harmonic transition-state theory on r2SCAN+rVV10//rev-vdW-DF2 predicts that the reaction CF3C(O)O* → CF3CO* + O* on Ru(0001) (remark: the same calculation in rev-vdW-DF2 missed its lab check on barriers) has a decadic logarithm of the forward rate coefficient in s⁻¹ at 200 °C of 5.7, a decadic logarithm of the forward rate coefficient in s⁻¹ at 300 °C of 6.9, a decadic logarithm of the forward rate coefficient in s⁻¹ at 400 °C of 7.7 and a log₁₀(k_−1/s⁻¹), reverse step, per site with θ = 1 for each reacting adsorbate, T = 300 °C of 1.9. HSE predicts that interstitial F in a metal/insulator/metal stack of amorphous Al2O3 between W(110) electrodes, with 6.2 more O per nm² (1.8 Å from the outermost atomic plane of the electrode at interface 1, 8.8×10¹³ cm⁻²) (remark: one site in one model; not checked against measurements) has a defect formation energy at the electrode Fermi level, referenced to F2 molecules of -3.99 eV. HSE predicts that O-vacancy defect in an a-Ga-Zn-O film composition of Ga:Zn = 5:1 (atomic) (remark: a learned potential made the glass; not checked against measurements) has a site-to-site standard deviation of the minimum single-hop vacancy migration barrier, q = +2 of 0.44 eV. optB88-vdW//rev-vdW-DF2 predicts that Ni in Fm-3m (remark: only collinear orders in a small cell were searched) has a net magnetisation per formula unit of 0.61 μB and a site magnetic moment (max.) of 0.61 μB. As measured, it has an ordered moment of 0.62 μB (for Ni, neutron scattering). transition-state theory on r2SCAN+rVV10 predicts that the reaction AlMe2(OiPr) → AlMe(OiPr)* + Me* (AlMe2(OiPr) = isopropoxodimethylaluminium) at a full inhibitor layer of bis(dimethylamino)dimethylsilane (bound by SiMe2(NMe2)2 → SiC4H12N* + C2H6N*; 1.3 per nm²) on clean W(110) (1.48 nm² slab cell, gas phase at 10 Pa) (remark: not checked against measurements; from a constrained structure, not a true saddle; the inhibitors move aside, over an unknown barrier; the top may be a constrained point on the way into the layer; with estimated vibrations) has a log10(A / s⁻¹) for the reaction from the adsorbed state at 250 °C of 11.2 and a base-10 logarithm of the unimolecular rate constant from the adsorbed state in s⁻¹ at 250 °C of -2.2. CCSD(T)//ωB97X-D3(BJ) gives the vapor-phase conversion of SiBr4 and Al(CH3)3 into SiBr3CH3 and Al(CH3)2Br by exchange of ligands (remark: not checked against measurements) a H(products) − H(reactants) at 298 K of -112.2 kJ/mol. r2SCAN molecular dynamics gives one impact of a neutral 25 eV Ar atom on clean Si(100)-p(2×2) asymmetric-dimer surface after addition of 13.5 F/nm² (incident along the normal, aimed at a point 0.1 Å from the highest Si atom, on a line that passes 1.30 Å from F 0.8 Å above the top and 1.50 Å from F 0.6 Å above the top, slab at 0 K, depths below the host's highest atom, negative above it) (remark: one trajectory, not a mean) a projectile's kinetic energy 1.2 fs into the simulation of 25.03 eV, a projectile's kinetic energy 7.1 fs into the simulation of 24.86 eV, a projectile's kinetic energy 13.1 fs into the simulation of 23.13 eV, a projectile's kinetic energy 19.6 fs into the simulation of 15.39 eV, a projectile's kinetic energy 24.7 fs into the simulation of 5.39 eV and a projectile's kinetic energy 36.4 fs into the simulation of 0.89 eV. HSE06-D3(BJ)//r2SCAN+rVV10 gives the reaction Hf(acac)3* + F* + Sn(acac)2(g) → Hf(acac)4* + SnF(acac)(g) at the added Hf atom (originally bonded to 6 F) on HfF4(100) with one added HfF4 unit (1.52 nm² surface cell) (remark: not checked against measurements; a state may be metastable; crowded by its periodic images) a ligand-uptake reaction energy of 0.55 eV.